[GW (G0W0@PBE)] ScAlN2 in P3m1, no. 156, (0001) biaxial strain, ε = +1.2%: theoretical band-gap energy = 4.20 eV
[HSEsol] Li2CaGeO4 in I-42m, no. 121, (001) biaxial strain, ε = +3%: theoretical band-gap energy = 5.77 eV
[HSE06@PBE] β-Li3N in P63/mmc, +1.5% uniaxial strain along [1-100]: theoretical band-gap energy = 2.30 eV [experiment: unstrained Li3N (P6/mmm): band gap 2.2 eV (300 K)]
[PBE] V3S2 in R32, on the lattice of Ni3S2: theoretical band-gap energy = 0.00 eV
[r²SCAN] CuGaS2 in R-3m, no. 166: theoretical band-gap energy = 0.83 eV [experiment: CuGaS2 (I-42d): band gap 2.4 eV]
[PBE0] c-BP, (001) biaxial strain, ε = +2.4%: theoretical band-gap energy = 2.18 eV [experiment: unstrained BP (zincblende, F-43m): band gap 2.1 eV (300 K)]
[rSCAN] rock-salt NaBr in Fm-3m: theoretical band-gap energy = 4.92 eV [experiment: band gap 7.5 eV (NaCl structure, approximate value)]
[GW (G0W0@PBE)] cubic SrF2 in Fm-3m, no. 225, external pressure of 10 GPa: theoretical band-gap energy = 10.79 eV
[PBEsol] BeZnSeTe in R3m, -1% biaxial strain in the (0001) plane: theoretical band-gap energy = 1.46 eV
[PBE] rock-salt YSe in Fm-3m, no. 225: theoretical band-gap energy = 0.00 eV [experiment: band gap 0 eV (a metal, no gap)]
[LDA] InAlN2 in R-3m, +3.38% shear strain between [1-100] and [0001]: theoretical band-gap energy = 1.62 eV [experiment: Al0.5In0.5N (alloy, wurtzite, P63mc): optical gap 2.56 eV (film, sputtered on sapphire, degenerate n-type 10^20-10^21 cm-3, Burstein-Moss shifted)]
[GW (G0W0@PBE)] antifluorite Na2Te, -1% axial strain in the [001] direction: theoretical band-gap energy = 3.49 eV
[HSE06@PBE] cubic BaSnO3 in Pm-3m, at 20 GPa: theoretical band-gap energy = 4.06 eV [experiment: BaSnO3 (perovskite, Pm-3m) at ambient pressure: band gap 3.1 eV]
[PBE] NbMoGe4 in P4/mmm, no. 123: theoretical band-gap energy = 0.00 eV
[PBEsol] AuPd2InSn2 in P-3m1, no. 164: theoretical band-gap energy = 0.00 eV
[LDA] AlBN2 in P3m1, no. 156, (10-10) biaxial strain, ε = +2.4%: theoretical band-gap energy = 3.73 eV
[PBEsol] PdAuSn in I4/mmm, no. 139, constrained to the CuAuSn lattice: theoretical band-gap energy = 0.00 eV
[PBE] Cs2IBr in P4/mmm: theoretical band-gap energy = 4.04 eV
[LDA] w-BN in P63mc: theoretical band-gap energy = 4.92 eV [experiment: BN (h-BN, P63/mmc): band gap 6.1 eV]
[HSE06@PBE] Ca2PI in R-3m, no. 166: theoretical band-gap energy = 2.43 eV
[HSE06@PBE] LiBeAs in P4/nmm, no. 129, constrained to the LiBeP lattice: theoretical band-gap energy = 1.63 eV
[HSE06] GeSi3 in P-4m2, no. 115: theoretical band-gap energy = 1.07 eV
[HSE06@PBE] GaBP2 in P3m1, +2% biaxial strain in the (0001) plane: theoretical band-gap energy = 1.22 eV
[GW (G0W0@PBE)] Li2CuSb in F-43m, no. 216, uniaxial [111] strain of +2%, laterally clamped: theoretical band-gap energy = 0.66 eV
[PBE+D3(BJ)] zinc-blende CdTe: theoretical band-gap energy = 0.69 eV [experiment: band gap 1.44 eV (cubic, direct)]
[mBJ] RbYS2 in R-3m, no. 166: theoretical band-gap energy = 3.35 eV [experiment: RbYS2 (R-3m): band gap 4.04 eV (doped, band edge in photoluminescence excitation)]
[GLLB-SC] fluorite-type BaF2, uniaxial [001] strain of +2.4%, laterally clamped: theoretical band-gap energy = 12.55 eV [experiment: unstrained BaF2 (Fm-3m): band gap 10.59 eV]
[HSE06@PBE] MgCdTe2 in P3m1: theoretical band-gap energy = 2.11 eV
[WC] RbS3Cl in R3m: theoretical band-gap energy = 1.55 eV
[HSE06] α-rhombohedral B: theoretical band-gap energy = 2.11 eV [experiment: B (phase not stated): band gap 1.58 eV (300 K)]
[HSE06@PBE] MgZnO2 in P3m1, no. 156, +4.5% axial strain in the [0001] direction: theoretical band-gap energy = 3.44 eV [experiment: Mg0.5Zn0.5O (alloy): band gap 4.5 eV (film)]
[GW (G0W0@PBEsol)] B1 MgO: theoretical band-gap energy = 7.25 eV [experiment: band gap 7.8 eV (direct)]